{"compound": "Ga6NP5", "space_group": "#156", "system": "(0001) biaxial strain, ε = +1%", "method": "GFN1-xTB (tight binding)", "volume [A^3/atom]": 21}
{"compound": "gamma-nitrogen (N)", "method": "r2SCAN+D3(BJ)", "remark": "doubtful: two programs disagree under rev-vdW-DF2", "volume [A^3/atom]": 19}
{"compound": "W2MoCo3", "space_group": "Pmm2", "system": "-2.4% biaxial strain in the (010) plane", "method": "PET-OMat-S (machine-learned potential)", "volume [A^3/atom]": 13}
{"compound": "MgHg3Se3Te", "space_group": "#156", "method": "DFT (r2SCAN)", "volume [A^3/atom]": 30}
{"compound": "Ta2AuAl", "space_group": "#139", "method": "rSCAN", "volume [A^3/atom]": 17}
{"compound": "Sc6AsN5", "space_group": "P31m", "system": "+1% biaxial strain in the (0001) plane", "method": "DFT (PBEsol)", "volume [A^3/atom]": 15}
{"compound": "ε-elemental iron", "method": "MEAM (force field)", "volume [A^3/atom]": 12, "measured": "Fe (Im-3m): volume = 11.78 Å³/atom (298 K, diffraction)"}
{"compound": "CrPt6Cu", "space_group": "I4/mmm", "method": "MACE-MPA-0 (machine-learned potential)", "volume [A^3/atom]": 15}
{"compound": "ordered AlAs0.25Sb0.75", "space_group": "#38", "method": "PET-OMat-S+D3(BJ) (machine-learned potential)", "volume [A^3/atom]": 27}
{"compound": "C2H5SbO2", "space_group": "P1", "system": "at 4 GPa", "method": "rVV10", "volume [A^3/atom]": 10}
{"compound": "La2Rh4CuBi3", "space_group": "P-4m2", "method": "DFT (r2SCAN)", "volume [A^3/atom]": 22}
{"compound": "In2ZnN", "space_group": "#63", "system": "uniaxial strain ∥ [100]: +3%", "method": "DFT (r2SCAN)", "volume [A^3/atom]": 17}
{"compound": "Co2Se3", "space_group": "P21/m", "system": "-0.5% uniaxial strain along [001]", "method": "PET-OMat-S (machine-learned potential)", "volume [A^3/atom]": 17}
{"compound": "In2CS", "space_group": "#122", "system": "uniaxial strain ∥ [110]: +3%", "method": "hybrid DFT (HSE06)", "volume [A^3/atom]": 21}
{"compound": "Mn2CoPb3", "space_group": "#65", "method": "DFT (PBEsol)", "volume [A^3/atom]": 19}
{"compound": "ScMn2Ga4", "space_group": "I4/mmm", "method": "r2SCAN+rVV10", "volume [A^3/atom]": 15}
{"compound": "PdSn3", "space_group": "#59", "system": "(001) biaxial strain, ε = -0.5%", "method": "DFT (r2SCAN)", "volume [A^3/atom]": 23, "measured": "unstrained PdSn3 (Cmce): volume = 22.60 Å³/atom (diffraction)"}
{"compound": "ZrNb2SiC4", "space_group": "#160", "method": "PET-OMat-S (machine-learned potential)", "volume [A^3/atom]": 11}
{"compound": "AlMo5", "space_group": "#65", "system": "(010) biaxial strain, ε = -0.75%", "method": "EAM (force field)", "volume [A^3/atom]": 16}
{"compound": "C6H6O4", "space_group": "#4", "system": "under 2 GPa pressure", "method": "HSE06+D3", "volume [A^3/atom]": 8, "measured": "C6H6O4 (P21) at ambient pressure: volume = 9.73 Å³/atom (173 K, diffraction)"}
{"compound": "Zn3Sb2 (trizinc diantimonide)", "space_group": "#12", "system": "(010) biaxial strain, ε = -1.2%", "method": "DFT (LDA)", "volume [A^3/atom]": 23}
{"compound": "Ag5HCl4", "space_group": "#139", "method": "PET-MAD-S 1.6 (machine-learned potential)", "volume [A^3/atom]": 19}
{"compound": "PdCuAuIn", "space_group": "Pmmm", "system": "at 3 GPa", "method": "DFT (r2SCAN)", "volume [A^3/atom]": 16}
{"compound": "Sr2YScCu4Zn4", "space_group": "C2/m", "method": "DFT (r2SCAN)", "volume [A^3/atom]": 21}
{"compound": "CsAg2TlSe2", "space_group": "#164", "method": "TPSSh", "volume [A^3/atom]": 29}
{"compound": "NbO2 (niobium(IV) oxide)", "space_group": "#61", "method": "MACE-MPA-0 (machine-learned potential)", "volume [A^3/atom]": 11, "measured": "NbO2 (I41/a): volume = 11.72 Å³/atom (diffraction)"}
{"compound": "Pd3Ge", "space_group": "I4/mcm", "system": "at 9 GPa", "method": "DFT (r2SCAN)", "volume [A^3/atom]": 14}
{"compound": "Ti3VC2P2", "space_group": "#164", "system": "uniaxial strain ∥ [0001]: +1.2%", "method": "r2SCAN+D3(BJ)", "volume [A^3/atom]": 12}
{"compound": "Nb3Co2NiSi3", "space_group": "#156", "method": "MACE-MPA-0 (machine-learned potential)", "volume [A^3/atom]": 15}
{"compound": "UBi2O6", "space_group": "#164", "method": "PBEsol+SOC", "volume [A^3/atom]": 14}
{"compound": "C4H10N2O2", "space_group": "#62", "system": "(100) biaxial strain, ε = +1.6%", "method": "rVV10", "volume [A^3/atom]": 10, "measured": "unstrained C4H10N2O2 (Pnma): volume = 10.03 Å³/atom (293 K, diffraction)"}
{"compound": "ordered Sn0.5Ge0.4375Si0.0625", "space_group": "#156", "method": "PET-OMat-S (machine-learned potential)", "volume [A^3/atom]": 30}